orthorhombic potassium cyanide (space group Pmmn) by SCAN => atomic volume 22 Å3/atom
YCo3B2 (space group P6/mmm) by B3LYP (remark: in its own antiferromagnetic order) => magnetic moment 0.0 Bohr magnetons per atom
CeRhIn5 (space group P4/mmm) by LDA => compression modulus 89 GPa; vs measured: bulk modulus 82.5 GPa (tetragonal HoCoGa5 type, single crystal, 300 K, resonant ultrasound spectroscopy)
GdScS3 (space group Pnma) by B3LYP => theoretical VBM–CBM gap 3.3 eV; vs measured: band gap 2.1 eV (optical band gap)
inverse spinel magnesium ferrite (space group Imma) by vdW-DF-cx (remark: without LO-TO splitting) => highest phonon wavenumber at q = 0 (without LO–TO splitting) 623 cm^-1
β-potassium hexafluoroaluminate (space group I4/m) by AM05 => lattice parameter a 13.450 Å, c-axis length 8.651 Å
blue gold (AuIn2) by r2SCAN0 => compression modulus 74 GPa
B2 YIr (space group Pm-3m) by B3LYP => local spin moment on Ir 0.29 Bohr magnetons
PbBiO2Cl (space group Cmcm) by r2SCAN+D4 => ΔEf -1.5 eV per atom
α-dicobalt silicide by GGA-PBE => lattice parameter a 4.884 Å, b-axis lattice constant 3.712 Å, c-axis length 7.042 Å; vs measured: a = 4.906, b = 3.729, c = 7.09 Å (powder, Guinier X-ray diffraction, on the paper's own axes)
calcite-type ferric borate by GGA-PBE (remark: in its own antiferromagnetic order) => magnetic moment 0.0 Bohr magnetons per atom
palmierite-type strontium orthophosphate by revTPSS => ΔEf -2.9 eV per atom; vs measured: formation enthalpy -4129 kJ/mol (298 K)